Simulation summary

Calculations on the tantalum arsenide Ta3As5 [Pmmm] (under 8 GPa pressure) with r²SCAN yield an atomic volume of 16 Å3/atom.

Calculations on B2NP [P3m1] with r²SCAN yield an atomic volume of 9 Å3/atom.

Calculations on ordered Cd0.2Zn0.8S [R3m] with PET-OMAD-S (machine-learned potential) yield an atomic volume of 20 Å3/atom.

Calculations on Nb (under 3 GPa pressure) with EAM (force field) yield an atomic volume of 18 Å3/atom. In experiments on Nb (Im-3m) at ambient pressure, the volume is 18.56 Å³/atom (diffraction).

Calculations on ordered InP0.75Sb0.25 [Amm2] with WC yield an atomic volume of 27 Å3/atom.

With PBE+U, we obtain for the magnesium nickel oxide MgNi2O3 [Immm] an atomic volume of 9 Å3/atom.

With r2SCAN+rVV10, we obtain for Hf3ZrSe5Te3 [Pm] (-4.5% biaxial strain in the (001) plane) an atomic volume of 26 Å3/atom.

With GGA-PBEsol, we obtain for TaWC2 [C2/m] an atomic volume of 11 Å3/atom.

Calculations on the titanium zirconium molybdenum carbide Ti2ZrMoC4 [C2/m] (under biaxial strain of +1.5% in the (001) plane) with r²SCAN yield an atomic volume of 11 Å3/atom.

Calculations on the tantalum tungsten molybdenum phosphide TaWMoP3 [P-6m2] with GGA-PBEsol yield an atomic volume of 15 Å3/atom.

Calculations on Sc3InAlN5 [Cm] with GGA-PBEsol yield an atomic volume of 11 Å3/atom.

With r²SCAN, we obtain for intermetallic Ru11Pt [Pmm2] an atomic volume of 14 Å3/atom.

With GGA-PBE, we obtain for Si an atomic volume of 21 Å3/atom. Experimentally, Si (Fd-3m) has a volume of 20.02 Å³/atom (300 K, diffraction).

With r2SCAN+rVV10, we obtain for CaPbTi2O5S [Amm2] an atomic volume of 15 Å3/atom.

Calculations on the sodium silver chloride NaAgCl2 [R-3m] with PET-OMat-S (machine-learned potential) yield an atomic volume of 23 Å3/atom.

With GGA-PBE, we obtain for the niobium zirconium titanium oxide NbZrTi2O8 [Imm2] an atomic volume of 12 Å3/atom.

Calculations on NbWGe2Si2 [Cm] (-1% biaxial strain in the (001) plane) with GGA-PBEsol yield an atomic volume of 14 Å3/atom.

With PET-OMat-S (machine-learned potential), we obtain for ordered In0.25Ga0.75N [P3m1] (ε_[0001] = -2%, uniaxial) an atomic volume of 13 Å3/atom.

With GGA-PBE, we obtain for intermetallic NiCu2 [Fm-3m] an atomic volume of 14 Å3/atom.

Calculations on ordered Sr0.5Ca0.5O [R-3m] (under 6 GPa pressure) with rigid-ion Morse (force field) yield an atomic volume of 14 Å3/atom.

With GGA-PBEsol, we obtain for B20 OsSi (under biaxial strain of +1% in the (111) plane) an atomic volume of 14 Å3/atom. Measurements on unstrained OsSi (P213) find a volume of 13.22 Å³/atom (diffraction).

Calculations on ordered Sn0.5Ge0.5 [Imm2] (ε_[010] = +2%, uniaxial) with MACE-MPA-0 (machine-learned potential) yield an atomic volume of 29 Å3/atom.

Calculations on Hf3ZrS5Se3 [Cm] (-0.5% biaxial strain in the (100) plane) with r2SCAN+D3(BJ) yield an atomic volume of 23 Å3/atom.

With PET-OMat-S (machine-learned potential), we obtain for Ga7P3Sb4 [R3m] (+2% uniaxial strain along [0001]) an atomic volume of 26 Å3/atom.

With PET-MAD-S 1.6 (machine-learned potential), we obtain for ordered In0.5Ga0.5Se0.5Te0.5 [Pbcm] an atomic volume of 29 Å3/atom.

With PET-MAD-S 1.6 (machine-learned potential), we obtain for ThCr2Si2-type BaRu2As2 (under biaxial strain of -2.25% in the (001) plane) an atomic volume of 21 Å3/atom.

With SevenNet-0 (machine-learned potential), we obtain for ordered Mg0.2Zn0.8O [R3m] an atomic volume of 12 Å3/atom.

Calculations on Zr4Al2CN [P-3m1] (ε_[11-20] = -4.5%, uniaxial) with PET-OMat-S (machine-learned potential) yield an atomic volume of 17 Å3/atom.

Calculations on RbPbI2Br [Pmmm] (at 1.5 GPa, starting from Pmmm) with r²SCAN yield an atomic volume of 42 Å3/atom.

With MACE-MPA-0 (machine-learned potential), we obtain for HfSiC2 [P63mc] (remark: doubtful: it relaxed to a cell whose proportions differ from the given one's by over 8%) an atomic volume of 13 Å3/atom.

With GGA-PBEsol, we obtain for LiTaO3 [Cmcm] an atomic volume of 14 Å3/atom. Experimentally, LiTaO3 (R3c) has a volume of 10.56 Å³/atom (diffraction).

Calculations on NaGaSeTe [P-6m2] with PBE+D3(BJ) (remark: doubtful) yield an atomic volume of 30 Å3/atom.